First-principles data

At the MACE-MPA-0 (machine-learned potential) level, the point defect Ga<sub>Si</sub> in C11b niobium disilicide (on 1 of 18 sublattice sites) shows a substitutional energy of 0.53 eV. According to DFT (r2SCAN), a nanosheet of 4H-tin disulfide (3L) has a CBM depth below vacuum of 5.34 eV. Experimentally, SnS2 (P-3m1) has an electron affinity of 4.16 eV (single crystal, 300 K, slight surface contamination, possible band bending, XPS and IPES). According to MACE-MPA-0 (machine-learned potential), Ca<sub>6</sub>Ge<sub>2</sub>SO [C2/m] has a volume of 24.9 Å³/atom. At the DFT-PBE level, fcc platinum shows a volume of 15.6 Å³/atom. In experiments on it, the volume is 15.08 Å³/atom (diffraction).